Calculations on trigonal GaB2P2Sb (P3m1) with HLE16 yield a hole mass (harmonic mean over directions) of 0.265 m_e.

When undoped MgGeO3 (Pbca) is measured, the optical gap is 5.68 eV (polycrystal, 295 K, diffuse reflectance). Calculations on tungsten substituting for germanium in ilmenite-type magnesium metagermanate (substituted fraction x = 1/8) with LDA yield a calculated widest gap near the Fermi level of 3.487 eV and a calculated gap between filled and empty levels of 0.000 eV.

With r²SCAN, we obtain for the (10-10) surface of Ba2Au6ZnGa (R-3m) (7.9 Å film) a density of states within about 0.2 eV of the Fermi level of 0.363 states/eV per atom.

Calculations on the (001) surface of TaW (P-1) (9.1 Å film) with LDA yield a work function of 4.95 eV.